DFT results

Mo2SSe3, atomically thin sheet, +3.2% uniaxial strain along a shortest lattice vector
functional: PBEsol
elastic strain energy: 10.06 meV per atom
uniaxial stress as force per unit width (positive for tension): 3.282 N/m

HfZr3O8 (Pmmm)
functional: r2SCAN
lattice parameter a: 3.593 angstrom
lattice parameter b: 5.082 angstrom
lattice constant c: 7.187 angstrom
volumetric mass density: 7.342 g/cm³
average nearest-neighbor distance: 2.196 angstrom

SnSi7C8 (R3m), -1% uniaxial strain along [11-20]
functional: GFN1-xTB (tight binding)
hole effective mass (harmonic mean over directions): 1.372 m0

TaW6Mo (P2/m), -2% biaxial strain in the (001) plane
functional: PBE+SOC
D(E) averaged from about 0.2 eV below to about 0.2 eV above EF: 0.417 states/eV per atom

Co2Ni3CuAl6 (Cm), -3% uniaxial strain along [001]
functional: PET-OMat-S (machine-learned potential)
cell volume per atom: 11.9 Å3/atom

Ta3NbO10 (Pmm2), +2% biaxial strain in the (100) plane, other dimensions held
functional: PBE
electron effective mass: 0.62 m0

AgCo (P-6m2)
functional: PBEsol
wavenumber of the lowest-lying optical phonon at the Brillouin zone centre (negative if imaginary): 98.99 1/cm

NbWSe4 (P-6m2), -3.6% biaxial strain in the (0001) plane, other dimensions held
functional: PBE+D3(BJ)
average nearest-neighbor distance: 2.540 angstrom
shortest center-to-vertex distance in the W coordination polyhedron: 2.523 angstrom
maximum distance from W to its first-shell neighbors: 2.523 angstrom

Mg3Sb2 (P-3m1), +1% biaxial strain in the (11-20) plane
functional: r2SCAN
cell volume per atom: 26.5 Å3/atom
experiment: unstrained Mg3Sb2 (P-3m1): volume 26.18 Å³/atom (diffraction)

BaZn2Sn2 (P4/nmm), -1% biaxial strain in the (001) plane
functional: PET-OMat-S (machine-learned potential)
cell volume per atom: 26.2 Å3/atom
experiment: unstrained BaZn2Sn2 (P4/nmm): volume 24.92 Å³/atom (diffraction)

SnSSe (P2_1/m), +0.8% biaxial strain in the (100) plane
functional: MACE-MPA-0+D3(BJ) (machine-learned potential)
elastic strain energy: 1.330 meV per atom
half-trace of the in-plane stress tensor (compression negative): 1.094 GPa

CuMo3 (R-3m)
functional: LAK
remark: doubtful: it includes the strain energy of another functional's geometry
formation energy from the elements: 0.45 eV/atom